DFT results

With DFT (r2SCAN), we obtain for Na<sub>2</sub>Sr<sub>2</sub>ZnHgBi<sub>2</sub> (No. 115) (superlattice, 3/3 stacking) a ΔE<sub>f</sub> of -0.61 eV atom⁻¹.

With DFT (r2SCAN), we obtain for YPt<sub>2</sub>Ga<sub>2</sub> (No. 129) a density of states within about 0.4 eV of the Fermi energy of 0.463 states/eV per atom.

With PET-MAD-S 1.6 (machine-learned potential), we obtain for AlNbO<sub>4</sub> (aluminium niobate) (No. 227) an isotropic shear modulus μ (Hill approximation) of 56.87 GPa, a Young's modulus E in the Hill approximation of 155.0 GPa, a stiffness matrix element C11 of 224.3 GPa, a stiffness matrix element C12 of 169.6 GPa, a stiffness matrix element C44 of 92.41 GPa and a maximum phonon frequency at Γ (simulation cell) of 979.6 cm^-1.

Calculations on RhPt2Al2 (Cmmm) with revTPSS yield a density of states within about 0.4 eV of the Fermi energy of 0.265 states/eV per atom.

With DFT (r2SCAN), we obtain for Dy2VAsO8 (I-4m2) (1 + 1 superlattice) a mean atomic volume of 13.2 Å³ per atom.

Calculations on CaCdSi<sub>2</sub>O<sub>6</sub> (No. 123) (superlattice, 2/2 stacking) with DFT (LDA) yield a calculated band gap E<sub>g</sub> of 1.43 eV.

Calculations on Pd<sub>3</sub>Sn (No. 59) with DFT (PBEsol) yield a mean atomic volume of 15.7 Å³ per atom. Experiment gives Pd3Sn (Pm-3m) a volume of 15.71 Å³/atom (diffraction).

Calculations on KNaCu<sub>2</sub>TeSe (No. 156) (superlattice, 1/1 stacking) with hybrid DFT (HSE06) yield an electron effective mass of 0.16 m₀.

With hybrid DFT (HSE06), we obtain for Ca<sub>2</sub>Mg<sub>4</sub>Se<sub>3</sub>S<sub>3</sub> (No. 13) (superlattice, 2/2 stacking) a mean atomic volume of 20.7 Å³ per atom.

Calculations on BaLa<sub>2</sub>O<sub>2</sub> (No. 139) with DFT (r2SCAN) yield a density of states within about 0.4 eV of the Fermi energy of 0.887 states/eV per atom.

With GW (G₀W₀@HSE06), we obtain for rock salt potassium chloride (No. 225) a calculated band gap E<sub>g</sub> of 8.41 eV. As measured, it has a band gap of 8.7 eV (rock salt, mostly low-temperature values).

Calculations on Fe<sub>3</sub>Ni (No. 12) with DFT (LDA) yield a net magnetization of 1.41 μ_B/atom.

Calculations on W<sub>2</sub>Pt<sub>2</sub>AlCu (No. 11) (superlattice, 2/2 stacking) with EAM (force field) yield an isotropic shear modulus μ (Hill approximation) of 39.61 GPa, a Young's modulus E in the Hill approximation of 108.4 GPa, a polycrystalline Poisson's ratio ν (Hill average) of 0.369, a longitudinal wave speed c<sub>L</sub> in a polycrystal of 3.523 km/s, a speed of sound (shear waves, polycrystal) of 1.607 km/s and a Θ<sub>D</sub> (elastic) of 217.2 K.

With DFT (PBEsol), we obtain for ordered Cd<sub>0.5</sub>Hg<sub>0.5</sub>Se (No. 115) (superlattice, 1/1 stacking) a bulk modulus B<sub>0</sub> of 52 GPa.

Calculations on AlAg (No. 164) (superlattice, 4/4 stacking) with DFT (r2SCAN) yield a mean atomic volume of 16.6 Å³ per atom. Experiment gives AlAg (R-3m) a volume of 17.18 Å³/atom (diffraction).

Calculations on Sr<sub>2</sub>FeCuO<sub>4</sub> (No. 38) (superlattice, 1/1 stacking) with DFT (r2SCAN) yield a density of states within about 0.4 eV of the Fermi energy of 0.134 states/eV per atom, a spin polarization ratio near the Fermi energy of 4.38 % and a largest on-site spin moment of 3.174 μ_B.

Calculations on ZrTaV<sub>4</sub> (No. 51) (superlattice, 2/2 stacking) with DFT (PBEsol) yield a mean bond length at the Zr site for 16-fold coordination of 3.023 angstrom.

With hybrid DFT (HSE06), we obtain for Na<sub>2</sub>SrCaSb<sub>2</sub> (No. 115) (superlattice, 3/3 stacking) a mass per unit volume of 3.276 g/cm^3, a mean NN distance of 3.243 angstrom, a lattice parameter along the a axis of 5.308 angstrom, a lattice constant c of 22.52 angstrom, a mean bond length at the Ca site for 4-fold coordination of 3.216 angstrom and a mean bond length at the Sr site for 4-fold coordination of 3.285 angstrom.

Calculations on TiCo<sub>2</sub>Pt (No. 123) with hybrid DFT (HSE06) (remark: doubtful) yield a calculated band gap E<sub>g</sub> of 0.00 eV.

With hybrid DFT (HSE06), we obtain for BaSrZr2As4 (P-6m2) (1 + 1 superlattice) (remark: doubtful: it includes the strain energy of another functional's geometry) a ΔE<sub>f</sub> of -1.31 eV atom⁻¹.

Calculations on Sc<sub>2</sub>TaNbN<sub>4</sub> (No. 156) (superlattice, 3/3 stacking) with hybrid DFT (HSE06) yield a calculated band gap E<sub>g</sub> of 0.38 eV.

With DFT (PBEsol), we obtain for cubic perovskite lead metastannate a mean atomic volume of 13.5 Å³ per atom. When PbSnO3 (Fd-3m) is measured, the volume is 15.39 Å³/atom (diffraction).

Calculations on Zr<sub>2</sub>NbVC<sub>2</sub>N<sub>2</sub> (No. 10) (superlattice, 2/2 stacking) with DFT (r2SCAN) yield a mass per unit volume of 6.997 g/cm^3, a mean NN distance of 2.197 angstrom, a lattice parameter along the a axis of 5.438 angstrom, a cell parameter along the b axis of 3.084 angstrom, a lattice constant c of 10.71 angstrom and a lattice angle β of the conventional cell of 90.31 degrees.

Calculations on MoV<sub>4</sub> (No. 87) with DFT (r2SCAN) yield a mean atomic volume of 13.8 Å³ per atom.

With AM05, we obtain for WRh (No. 51) a mean atomic volume of 14.2 Å³ per atom.

Calculations on BaNiRuGe2 (I-4m2) with DFT (PBEsol) yield a mean atomic volume of 20.1 Å³ per atom.

With DFT (r2SCAN), we obtain for MnFe (No. 221) a density of states within about 0.4 eV of the Fermi energy of 0.989 states/eV per atom, a spin polarization ratio near the Fermi energy of 82.35 % and a largest on-site spin moment of 2.746 μ_B.

Calculations on ZrCu (Cmmm) with DFT (PBEsol) yield a mean atomic volume of 16.6 Å³ per atom.

Calculations on Yb2PdPtSb2 (P-4m2) (1 + 1 superlattice) with DFT (PBEsol) yield a mean atomic volume of 23.1 Å³ per atom.

With DFT (r2SCAN), we obtain for Ba2Cu2AsSb (Pmma) a mean atomic volume of 27.2 Å³ per atom.

With DFT (PBEsol), we obtain for BeHgSi<sub>2</sub>As<sub>4</sub> (No. 82) a hole eff. mass (directional harmonic avg.) of 0.160 m₀.

With DFT (r2SCAN), we obtain for NbFe<sub>2</sub>Pt (No. 123) (remark: doubtful: it includes the strain energy of another functional's geometry) a ΔE<sub>f</sub> of -0.16 eV atom⁻¹.